DFT results

compound & space group & case & theory & remark & result & experimental value \\
\hline
BaAl2O4 (barium aluminum oxide) & R-3m & - & r²SCAN & - & ρ 3.95 g/cm^3; ΔE vs. competing phases 87 meV atom⁻¹; cohesive energy 6.18 eV/atom & BaAl2O4 (P63): density 3.99 g/cm³ \\
Nb-Ru compound Nb3Ru & P4/mmm & (201) face & r²SCAN & - & surface energy per unit area 2.69 J m⁻² & - \\
Zr4SnB2N2 & P3m1 & - & r²SCAN & - & magnetization M 0.00 Bohr magnetons per atom & - \\
Ti-W compound TiW4 & I4/m & - & r²SCAN & - & incompressibility 268 GPa & - \\
Mn2IrB5 & P-3m1 & - & r²SCAN & - & ρ 8.81 g/cm^3; ΔE vs. competing phases 108 meV atom⁻¹; cohesive energy 5.78 eV/atom; electronic DOS g(EF) 0.41 per eV per atom & - \\
SrNb6O16 (strontium niobium oxide) & Amm2 & - & r2SCAN+rVV10 & - & ρ 5.08 g/cm^3; ΔE vs. competing phases 22 meV atom⁻¹; cohesive energy 6.84 eV/atom & - \\
GdY2Sc3O6(O2)3 & Cm & - & r²SCAN & - & ρ 5.16 g/cm^3; ΔE vs. competing phases 82 meV atom⁻¹; cohesive energy 6.36 eV/atom & - \\
Nd5CSe4 (010) & C2/m & - & r²SCAN & - & surface energy per unit area 0.79 J m⁻² & - \\
CuBeGaSe3 (copper beryllium gallium selenide) & Cc & - & r2SCAN+rVV10 & - & magnetization M 0.00 Bohr magnetons per atom & - \\
Na2Mn2Si2O7 & P21/c & - & r2SCAN+U & - & volume per atom 12.8 A^3/atom & volume 12.86 Å³/atom (diffraction) \\
BePdSe2 (beryllium palladium selenide) & P42/mmc & (114) face & r²SCAN & - & surface energy per unit area 0.68 J m⁻² & - \\
Sc2NS & P63/mmc & - & r²SCAN & - & formation enthalpy -2.12 eV/atom & - \\
YBi2ScO8 (yttrium bismuth scandium oxide) & P2/c & - & HSE & - & computed Eg^dir 2.56 eV; computed electronic band gap Eg with SOC included 2.60 eV & - \\
Fe6CoSb4 (iron cobalt antimonide) & P4/mmm & - & r²SCAN & - & ρ 7.37 g/cm^3; ΔE vs. competing phases 230 meV atom⁻¹; cohesive energy 3.72 eV/atom; electronic DOS g(EF) 0.69 per eV per atom & - \\
CrZr15O6N18 & R3 & V_N^0 & r²SCAN & - & total magnetic moment change ΔM upon vacancy formation 3 Bohr magnetons & - \\
K5Pd7Sc5Te19 (potassium palladium scandium telluride) & P3m1 & - & r2SCAN+rVV10 & - & volume per atom 27.5 A^3/atom & - \\
Mg-Ni-Ga compound Mg3NiGa3 & C2/m & (001) face, without spin polarization & r²SCAN & - & electron work function 4.05 eV & - \\
Ba2HoGaSe5 (barium holmium gallium selenide) & Pnma & - & HSE & 4f levels left out & computed energy gap 2.89 eV & - \\
BaSiN2 & Cmce & - & HSE & - & computed Eg^dir 4.28 eV; computed electronic band gap Eg with SOC included 4.12 eV & band gap 4.1 eV (powder, diffuse reflectance) \\
Ba2PdCu & R3m & - & r2SCAN+rVV10 & - & volume per atom 36.2 A^3/atom & - \\
Ti5N6 (titanium nitride) & Cmcm & H_i & r²SCAN & - & H binding energy (one added atom) -0.51 eV; change in cell volume induced by one extra hydrogen atom 2.4 Å3; ΔM_tot of the cell on adding one H atom 0.00 Bohr magnetons & - \\
K3Fe6Co18GeP14 & Cmm2 & - & r²SCAN & - & incompressibility 94 GPa & - \\
KGdOF2 & Pnma & - & HSE & - & computed energy gap 4.50 eV & - \\
MgIn14TcO24 (magnesium indium technetium oxide) & P1 & - & r²SCAN & the magnetic order is undecided & maximum local moment m_max 1.76 Bohr magnetons; μ0M 0.07 T; ferromagnetic stabilization energy relative to the lowest competing magnetic order 0.0 meV per magnetic atom & - \\